Computed values

CrCo in R$\bar{3}$m, rhombohedral by GGA-PBEsol => volume 10.6 Å³ per atom
YVNO in P4/mmm, tetragonal by GGA-PBEsol => volume 11.9 Å³ per atom
Ag$_{2}$MgSiSeTe$_{3}$ in Cm, monoclinic by GGA-PBEsol => volume 28.9 Å³ per atom
Fe$_{8}$Co$_{4}$GaGe$_{3}$ in P$\bar{4}$3m, cubic by SevenNet-l3i5 (machine-learned potential) => volume 11.7 Å³ per atom
GaAl$_{4}$BP$_{6}$ in Cm, monoclinic, +2% axial strain in the [010] direction by r²SCAN => volume 19.1 Å³ per atom
CrCoF$_{6}$ in R$\bar{3}$, rhombohedral by r2SCAN+rVV10 => volume 11.2 Å³ per atom
Ca$_{2}$Pd$_{3}$Ga in R$\bar{3}$m, rhombohedral by r²SCAN => volume 18.7 Å³ per atom
CoMoAs$_{2}$ in P6$_{3}$/mmc, hexagonal by MACE-MPA-0 (machine-learned potential) => volume 15.1 Å³ per atom
CuInC4N4 in P-43m by r²SCAN => volume 22.0 Å³ per atom
Ca$_{4}$HfZr$_{3}$S$_{12}$ in Pm, monoclinic by GGA-PBEsol => volume 20.9 Å³ per atom
C$_{5}$FeO$_{5}$ in C2/c, monoclinic by PET-OMat-S+D3(BJ) (machine-learned potential) => volume 15.8 Å³ per atom; vs measured: volume = 16.01 Å³/atom (diffraction)
Sb2Se2Te in R3m by r2SCAN+D3(BJ) => volume 28.8 Å³ per atom; vs measured: volume = 28.79 Å³/atom (diffraction)